1. ZrHfN2O in Cm: PBEsol orientationally averaged effective hole mass (harmonic average) 1.156 m_0, excess enthalpy over a mechanical mixture of Cm Hf2N2O and Cm Zr2N2O 0.880 meV/atom
2. Ta2Y3La3O14 in Pm: PBEsol orientationally averaged effective hole mass (harmonic average) 1.883 m_0
3. Ta4LiNaK2O12 in Amm2: PBE (remark: doubtful) orientationally averaged effective hole mass (harmonic average) 1.589 m_0
4. Sn3ZnO4 in Pmm2, sheet, 2 layers: r2SCAN+D3(BJ) orientationally averaged effective hole mass (harmonic average) 0.671 m_0
5. B2O3 in R-3c, free-standing 2D crystal, 3 layers: LDA orientationally averaged effective hole mass (harmonic average) 1.267 m_0
6. Bi2Ag2SeS3 in R-3m: PBEsol (remark: doubtful: the gap is so narrow that the bands may be inverted) orientationally averaged effective hole mass (harmonic average) 0.332 m_0
7. Sn2SSe in P21/m: rev-vdW-DF2 orientationally averaged effective hole mass (harmonic average) 0.380 m_0
8. Cd3ZnMg2O6 in Cm: PBE orientationally averaged effective hole mass (harmonic average) 0.492 m_0
9. 4H-SnS2: PBE+D3(BJ) orientationally averaged effective hole mass (harmonic average) 0.911 m_0
10. Al2ScGaO6 in R3: PBE orientationally averaged effective hole mass (harmonic average) 1.686 m_0, excess enthalpy over a mechanical mixture of R3 GaAl3O6 and R3 GaSc3O6 34.74 meV/atom
11. AgCu3Li4S4 in I-42m: PBEsol (remark: doubtful: the gap is so narrow that the bands may be inverted) orientationally averaged effective hole mass (harmonic average) 0.199 m_0
12. ZrHf3S4Se4 in P3m1, free-standing 2D crystal, 1 layer: PBE+D3(BJ) orientationally averaged effective hole mass (harmonic average) 0.202 m_0
13. Ta3SbN4O4 in Cm: r2SCAN orientationally averaged effective hole mass (harmonic average) 1.157 m_0
14. GaAlY2O6 in R-3: PBE orientationally averaged effective hole mass (harmonic average) 1.066 m_0, maximum zone-centre phonon frequency ω_max of the modelled cell 704.6 1/cm
15. SnCdO3 in C2/m: PBE (remark: doubtful) orientationally averaged effective hole mass (harmonic average) 1.479 m_0
16. Cd6S3Te2Se in P31m: PBE orientationally averaged effective hole mass (harmonic average) 0.171 m_0, Hill-averaged shear modulus G_H 14.78 GPa, Young's modulus E in the Hill approximation 39.84 GPa, maximum zone-centre phonon frequency ω_max of the modelled cell 245.7 1/cm, excess enthalpy over a mechanical mixture of P3m1 Cd2SSe and P3m1 Cd2STe -0.415 meV/atom, ν_H 0.348
17. Ir3CoTi4Sb4 in P-43m: r2SCAN orientationally averaged effective hole mass (harmonic average) 0.584 m_0, excess enthalpy over a mechanical mixture of F-43m TiCoSb and F-43m TiIrSb 12.89 meV/atom
18. tungstenite (WS2) in P6_3/mmc: rev-vdW-DF2 orientationally averaged effective hole mass (harmonic average) 0.687 m_0 [experiment: WS2 (single-layer 2H, P63/mmc): hole mass 0.45 m_e (monolayer, doped, 85 K, ARPES)]
19. AlScO3 in R3c: PBE orientationally averaged effective hole mass (harmonic average) 1.114 m_0, Hill-averaged shear modulus G_H 98.10 GPa, Young's modulus E in the Hill approximation 248.8 GPa, stiffness matrix element C11 361.4 GPa, stiffness matrix element C12 162.8 GPa [experiment: AlScO3 (perovskite, Pnma): shear modulus 140 GPa (isotropic aggregate value)]
20. ZnMgSi2O6 in I222: LDA orientationally averaged effective hole mass (harmonic average) 2.574 m_0
21. NaLiCu2O2 in Immm: r2SCAN (remark: doubtful) orientationally averaged effective hole mass (harmonic average) 6.131 m_0
22. SnGeSTe in R3m: r2SCAN+rVV10 (remark: doubtful: the gap is so narrow that the bands may be inverted) orientationally averaged effective hole mass (harmonic average) 0.071 m_0
23. Ga3ScO6 in R3: AM05 orientationally averaged effective hole mass (harmonic average) 1.937 m_0, excess enthalpy over a mechanical mixture of R-3c Sc2O3 and R-3c Ga2O3 24.90 meV/atom
24. ordered InSe0.75S0.25 in C2/m: r2SCAN+D3(BJ) orientationally averaged effective hole mass (harmonic average) 0.264 m_0
25. GaIn2Al3P3As3 in Cm: PBEsol+D3(BJ) orientationally averaged effective hole mass (harmonic average) 0.204 m_0
26. ordered W0.5Mo0.5O3 in Pm, free-standing 2D crystal, 2 layers: rev-vdW-DF2 orientationally averaged effective hole mass (harmonic average) 1.209 m_0
27. SnMg2SiN4 in Pc: PBE (remark: doubtful) orientationally averaged effective hole mass (harmonic average) 1.297 m_0
28. MoCaSr2O6 in Fm-3m: PBE (remark: doubtful) orientationally averaged effective hole mass (harmonic average) 1.616 m_0
29. HgSc3NaSbAs3 in R3m: vdW-DF-C09 orientationally averaged effective hole mass (harmonic average) 0.607 m_0
30. Zn2NCl in P3m1: r2SCAN+D3(BJ) (remark: doubtful: the gap is so narrow that the bands may be inverted) orientationally averaged effective hole mass (harmonic average) 0.209 m_0
31. HfIn2SiO7 in Cm: PBEsol (remark: doubtful) orientationally averaged effective hole mass (harmonic average) 3.104 m_0
32. MoV2O8 in Cm: LDA orientationally averaged effective hole mass (harmonic average) 2.693 m_0